Computed values

| Crystal | Symmetry | Theory | Result | experiment |
|---|---|---|---|---|
| HfBi2 | P4/nmm | PET-MAD-S 1.6 (machine-learned potential) | formation energy per atom -0.08 eV atom⁻¹ | - |
| AlB2-type CrB2 | P6/mmm | PBEsol | near-Fermi-level density of states (DOS, window half-width ≈ 0.4 eV) 0.768 states/eV per atom; degree of spin polarisation around E_F 41.84 %; maximum site-projected spin moment 0.557 μB; magnetocrystalline anisotropy energy E_MCA (positive favors an easy axis) 0.019 meV atom⁻¹; K_MCA (> 0 for an easy axis) 0.415 MJ/m³; orbital contribution to the magnetic moment of the most magnetic element -0.015 μB | ordered moment = 0.5 μB (for Cr, in a cycloidal order, by neutron scattering, on a very thin sample) |